Formula & Symmetry & System & Theory & Remark & Result & measured \\
\hline
K3MoBr6 & Fm-3m & - & r²SCAN & - & volume 36.0 Å³ per atom & - \\
NbMo3 & R-3m & - & PET-OMAD-S (machine-learned potential) & without LO-TO splitting & highest-frequency Γ mode without LO–TO splitting 259 cm-1 & - \\
bcc Ni & - & - & SevenNet-0 (machine-learned potential) & - & ΔE vs. FCC 72.81 meV atom⁻¹ & - \\
NbSiC$_{2}$ & No. 156 & - & SevenNet-0 (machine-learned potential) & - & modulus of rigidity (Hill average) 63.61 GPa; Young's modulus (Voigt–Reuss–Hill average) 171.8 GPa; stiffness matrix element C11 301.2 GPa; stiffness matrix element C12 138.4 GPa; stiffness matrix element C13 148.6 GPa; stiffness matrix element C33 251.2 GPa & - \\
YNbO$_{4}$ & No. 119 & +1.2% biaxial strain in the (100) plane & GGA-PBEsol & - & calculated E$_{g}$ (direct) 2.344 eV & unstrained YNbO4 (monoclinic fergusonite, C2/c): band gap = 4.55 eV (powder, UV-vis diffuse reflectance) \\
cubic Sr$_{2}$NiWO$_{6}$ & No. 225 & - & HSE & - & calculated band gap 3.80 eV & Sr2NiWO6 (I4/m): optical gap = 3.17 eV (from a Tauc plot for direct transitions, at room temperature, by diffuse reflectance, on a powder) \\
Na$_{6}$CS & No. 187 & - & LDA & - & density of electronic states g(E) within roughly 0.2 eV on either side of the Fermi level 0.207 states/eV per atom & - \\
zinc-blende GaP & - & - & PW91 & - & hole effective mass m$_{h}$* harmonically averaged over directions 0.189 m₀ & hole mass = 0.5 m_e (mean value) \\
AuLiTe$_{4}$ & No. 13 & - & PET-MAD-S 1.6 (machine-learned potential) & - & lowest ω$_{opt}$(Γ) (< 0 if imaginary) 37.35 cm-1 & - \\
Sc$_{2}$CS & No. 160 & - & PET-MAD-S 1.6 (machine-learned potential) & without LO-TO splitting & highest-frequency Γ mode without LO–TO splitting 655 cm-1 & - \\
InGaAs$_{2}$ & No. 156 & -0.75% biaxial strain in the (11-20) plane & GGA-PBEsol & - & energy difference ΔE with respect to the unstrained lattice 1.107 meV atom⁻¹; average in-plane stress (tensile positive) -0.894 GPa & - \\
SrAgSF & No. 129 & - & GGA-PBEsol & - & calculated E$_{g}$ (direct) 1.220 eV & - \\
Pb$_{3}$Si$_{5}$ & No. 25 & +1% uniaxial strain along [100] & GGA-PBEsol & - & density of electronic states g(E) within roughly 0.2 eV on either side of the Fermi level 0.259 states/eV per atom; energy difference ΔE with respect to the unstrained lattice 0.270 meV atom⁻¹; uniaxial normal stress (compression negative) 0.409 GPa & - \\
Pb$_{2}$SnTiO$_{6}$ & No. 99 & - & PBEsol+U & - & electron effective mass m* 0.45 m₀ & - \\
Ba2ZnTeO6 & Fm-3m & - & GGA-PBE & without LO-TO splitting & highest-frequency Γ mode without LO–TO splitting 650 cm-1 & - \\
BeAl & No. 187 & at 12 GPa & LDA & - & density of electronic states g(E) within roughly 0.2 eV on either side of the Fermi level 0.384 states/eV per atom; Fermi-surface average of v$_{F}$ 11.28 10⁵ m/s & - \\
SrPbTiSnSe6 & F-43m & - & vdW-DF-cx & doubtful: it includes the strain energy of another functional's geometry & E$_{f}$ -0.69 eV per atom & - \\
4H-Ge & - & - & LDA & doubtful & energy relative to the P43212 phase -95.73 meV atom⁻¹ & - \\
LaScO3 & P3m1 & - & GGA-PBEsol & - & calculated E$_{g}$ (direct) 2.471 eV & LaScO3 (Pnma): band gap = 6.0 eV (onset of optical conductivity) \\
Cu$_{2}$SnGeO$_{6}$ & No. 146 & - & LDA & - & net spin moment 0.20 Bohr magnetons per atom & - \\
GaAl$_{3}$O$_{6}$ & No. 146 & - & LAK & - & calculated E$_{g}$ (direct) 5.725 eV & GaAl3O6 (alloy, R-3c): band gap = 7.88 eV (film, XPS energy-loss onset) \\
PtNi$_{3}$ & No. 47 & - & GGA-PBEsol & - & density of electronic states g(E) within roughly 0.2 eV on either side of the Fermi level 1.554 states/eV per atom; spin polarization ratio near the Fermi energy -71.35 %; highest spin magnetic moment among all atomic sites 0.734 μ_B & - \\
Zr$_{4}$S$_{5}$Se$_{3}$ & No. 8 & - & MACE-MPA-0 (machine-learned potential) & - & bulk elastic modulus 29 GPa & - \\
Cu$_{2}$GaAlS$_{4}$ & No. 82 & - & vdW-DF2 & - & hole effective mass m$_{h}$* harmonically averaged over directions 0.535 m₀ & - \\